{"compound": "AlFe", "space_group": "Imma", "system": "(110) surface plane, film thickness 9.6 Å", "method": "DFT-PBEsol", "DOS within ~0.2 eV of EF [states/eV per atom]": 0.787, "spin polarization ratio near the Fermi energy [%]": -28.81, "maximum atom-resolved spin moment [μ_B]": 2.129}
{"compound": "S3Sb2", "system": "two-dimensional crystal", "method": "SOGGA", "CBM depth below vacuum [eV]": 4.00}
{"compound": "LuVO4", "space_group": "P2/c", "system": "(001) surface, 5.1 Å film", "measured": "bulk LuVO4 (I41/amd): band gap = 3.79 eV (normal-incidence reflectance maximum)", "method": "DFT-PBEsol", "theoretical band gap Eg [eV]": 2.93}
{"compound": "BCaNRu", "space_group": "P4/nmm", "system": "(100) surface plane, film thickness 7.1 Å", "method": "DFT-HSE06", "DOS within ~0.2 eV of EF [states/eV per atom]": 0.321}